Compound & Symmetry & System & experiment & Method & Remark & Result \\
\hline
ScSbSeTe2 & - & sheet & - & hybrid DFT (HSE06) & - & calculated smallest direct gap 1.595 eV \\
Nb2 S1 Se3 & - & 2D sheet & - & DFT-LDA & - & average DOS within approximately ±0.2 eV of the Fermi level 0.814 states/eV per atom \\
orthorhombic Ni3 Pd1 Si2 Ti2 & Pmm2 & - & - & PET-OMat-S (machine-learned potential) & - & min. optical phonon freq. at Γ (imag. as negative) 80.48 cm^-1 \\
tetragonal manganese metal (Mn) & I4/mmm & - & Mn (I-43m): volume 12.21 Å³/atom (298 K, diffraction) & CHGNet 0.3.0 (machine-learned potential) & - & volume 10.7 Å^3/atom \\
PbSnS2 & P4/mmm & - & - & PET-OMat-S (machine-learned potential) & - & bulk modulus 56 GPa \\
cubic Si7 Sn1 & P-43m & - & - & DFT (PBE) & - & length of lattice vector a 5.613 Å; density 2.960 g cm⁻³; mean nearest-neighbour distance 2.413 Å \\
tetragonal Mo1 N2 Ti1 & P4/mmm & - & - & PET-OMAD-S (machine-learned potential) & without LO-TO splitting & top zone-centre optical mode 563 cm^-1 \\
hexagonal Hf1 Si1 Ti1 & P63/mmc & biaxially strained by +1.2% in the (0001) plane & - & PET-OMAD-S (machine-learned potential) & - & volume 16.6 Å^3/atom \\
B31 nickel monosilicide & - & biaxially strained by -1% in the (001) plane & - & PET-MAD-S 1.6 (machine-learned potential) & - & energy difference ΔE with respect to the unstrained lattice 1.872 meV atom⁻¹; average in-plane stress (tensile positive) -2.571 GPa \\
trigonal C2 Nb1 Si1 & P3m1 & ordering with P3m1 symmetry, 25% of pairs unlike & - & DFT (PBE) & - & volume 12.3 Å^3/atom \\
YMoSe3 & P3m1 & -1.5% uniaxial strain along [11-20] & - & PBE+D3(BJ) & - & length of lattice vector a 3.953 Å; c-axis lattice parameter 9.551 Å; density 5.481 g cm⁻³; mean nearest-neighbour distance 2.553 Å; shortest Y nearest-neighbour distance 2.731 Å; distance from yttrium to the furthest atom in its first coordination sphere 2.897 Å \\
monoclinic hafnium orthosilicate (HfSiO4) & P2 & fixed TiSiO4 cell & unstrained HfSiO4 (amorphous): band gap 6.0 eV & DFT (PBEsol) & - & calculated bandgap 4.48 eV \\
rhombohedral Co1 Rh1 & R-3m & under uniaxial strain of +2% in the [1-100] direction & - & PW91 & - & average DOS within approximately ±0.2 eV of the Fermi level 1.468 states/eV per atom; Fermi-surface average of v_F 3.618 10⁵ m/s; spin polarization near E_F -24.78 %; highest spin magnetic moment among all atomic sites 1.790 μB \\
trigonal O4 Te2 Ti3 & P-3m1 & - & - & MACE-MPA-0 (machine-learned potential) & doubtful: it includes the strain energy of another functional's geometry & ΔE_f -2.09 eV/atom \\
CdI2-type hafnium diselenide & - & +2.25% [11-20]/[0001] shear strain & - & r2SCAN+rVV10 & - & min. optical phonon freq. at Γ (imag. as negative) 104.8 cm^-1 \\
Bi1 Sb1 Te3 & - & 2D sheet, biaxial in-plane strain ε = +0.5% & - & DFT (PBEsol) & - & energy difference ΔE with respect to the unstrained lattice 0.355 meV atom⁻¹; average in-plane stress σ_2D (+ tensile, − compressive) 0.366 N/m \\
antifluorite cuprous telluride & - & - & - & SevenNet-l3i5 (machine-learned potential) & - & stiffness matrix element C11 68.98 GPa; stiffness matrix element C12 86.86 GPa; stiffness matrix element C44 -20.69 GPa \\
trigonal Pt1 Se2 Ta1 Te2 & P3m1 & - & - & rev-vdW-DF2 & - & volume 24.9 Å^3/atom \\
hexagonal zinc(II) sulfide (ZnS) & P63mc & biaxially strained by -2% in the (0001) plane & unstrained ZnS (16-layer polytype, P63mc): a = 3.82, c = 50.08 Å (diffraction); unstrained ZnS (phase not stated): density 4 g/cm³ (pigment) & DFT (PBEsol) & - & length of lattice vector a 3.713 Å; c-axis lattice parameter 50.18 Å; density 4.321 g cm⁻³; mean nearest-neighbour distance 2.297 Å; shortest S nearest-neighbour distance 2.297 Å; distance from sulfur to the furthest atom in its first coordination sphere 2.315 Å \\
orthorhombic C1 O6 Si2 & C222 & - & - & DFT (PBEsol) & - & average electron effective mass 0.54 m_e \\
rhombohedral Bi2Se3 & R-3m & +1.6% biaxial strain in the (0001) plane, other dimensions held & - & PBE+D3(BJ) & - & mean nearest-neighbour distance 2.924 Å; shortest Se nearest-neighbour distance 2.882 Å; distance from selenium to the furthest atom in its first coordination sphere 3.091 Å \\
Ru2Rh & C2/c & - & - & LAK & - & average DOS within approximately ±0.2 eV of the Fermi level 0.853 states/eV per atom \\
tetragonal Mo1 O12 W3 & P4 & - & - & DFT (PBEsol) & - & ΔE_f -2.16 eV/atom \\
W2Mo2S7Se & - & sheet, +0.5% biaxial strain in its plane & - & hybrid DFT (HSE06) & - & calculated smallest direct gap 2.147 eV \\